{"formula": "EuCdGeSe4", "sg": "Ama2", "xc": "B3LYP", "remark": "in its own antiferromagnetic order", "magnetic moment [Bohr magnetons per atom]": 0.00}
{"formula": "Fe4O5", "sg": "Cmcm", "expt.": "volume = 9.94 Å³/atom (diffraction)", "xc": "PBE0", "cell volume per atom [A^3/atom]": 9.9}
{"formula": "zhangpeishanite (barium chlorofluoride)", "expt.": "C33 = 65.6 GPa (sound velocities), C44 = 20.4 GPa (sound velocities), C66 = 23.8 GPa (sound velocities)", "xc": "SCAN", "elastic stiffness c33 [GPa]": 66.7, "elastic stiffness c44 [GPa]": 23.0, "elastic stiffness c66 [GPa]": 25.5}
{"formula": "TmAu2", "sg": "I4/mmm", "expt.": "volume = 19.69 Å³/atom (diffraction)", "xc": "revPBE", "cell volume per atom [A^3/atom]": 21.0}
{"formula": "zircon-type terbium(III) phosphate", "xc": "PBE", "elastic stiffness c33 [GPa]": 348, "elastic stiffness c44 [GPa]": 67.1, "elastic stiffness c66 [GPa]": 16.9}
{"formula": "osmium (Os)", "sg": "P6_3/mmc", "expt.": "C33 = 819.9 GPa (single crystal, 300 K), C44 = 259.2 GPa (single crystal, 300 K), C66 = 268 GPa (single crystal)", "xc": "HSE06+D3", "elastic stiffness c33 [GPa]": 1030, "elastic stiffness c44 [GPa]": 325, "elastic stiffness c66 [GPa]": 318}
{"formula": "trirutile nickel tantalate", "case": "DFT+U geometry obtained with the r2SCAN functional", "xc": "G₀W₀@r²SCAN+U", "computed direct band gap [eV]": 4.52}
{"formula": "osmium tetraoxide (OsO4)", "sg": "C2/c", "expt.": "formation enthalpy = -0.8169 eV/atom", "xc": "HSE06", "E_form [eV per atom]": -0.80}
{"formula": "Ag6Mo10O33", "sg": "P-1", "xc": "B3LYP", "remark": "it relaxed far from the starting structure; of the electrons alone, at long wavelengths", "refractive index n": 1.95, "birefringence Δn": 0.154}
{"formula": "ilmenite nickel titanium trioxide", "sg": "R-3", "expt.": "ordered moment = 2.3 μB (for Ni, neutron diffraction)", "xc": "optB86b-vdW", "Ni spin moment [μ_B]": 1.47}
{"formula": "orthorhombic terbium manganite", "expt.": "volume = 11.49 Å³/atom (diffraction)", "xc": "r²SCANh", "cell volume per atom [A^3/atom]": 11.3}
{"formula": "alpha-magnesium dihydride", "expt.": "formation enthalpy = -75.3 kJ/mol (298.15 K)", "xc": "revTPSS", "E_form [eV per atom]": -0.30}
{"formula": "Zn2In2S5", "sg": "R3m", "expt.": "a = 3.85, c = 46.27 Å (IIIa, 300 K)", "xc": "vdW-DF-cx", "unit-cell parameter a [Å]": 3.862, "c [Å]": 45.523}
{"formula": "Sc5Pb3", "sg": "P6_3/mcm", "expt.": "volume = 23.90 Å³/atom (diffraction)", "xc": "HSE06", "cell volume per atom [A^3/atom]": 24.1}
{"formula": "scheelite-type calcium wolframate", "expt.": "shear modulus = 37.23 GPa (tetragonal, 293 K, Hill average of measured adiabatic single-crystal elastic constants), Young's modulus = 96 GPa, Poisson's ratio = 0.299 (tetragonal, 293 K, Hill average of single-crystal elastic constants), C11 = 143 GPa (single crystal, 293 K), C12 = 61 GPa (scheelite, single crystal, 298 K), C13 = 50.4 GPa (single crystal, 293 K)", "xc": "PBE0", "shear modulus of a randomly oriented polycrystal [GPa]": 36.0, "isotropic modulus of elasticity E [GPa]": 93.6, "isotropic Poisson ratio ν": 0.299, "elastic stiffness c11 [GPa]": 142, "elastic stiffness c12 [GPa]": 57.6, "elastic stiffness c13 [GPa]": 44.9}
{"formula": "orthorhombic calcium silicon nitride", "expt.": "optical gap = 4.5 eV (at an unstated temperature, by diffuse reflectance)", "xc": "r²SCAN-L", "computed direct band gap [eV]": 3.78}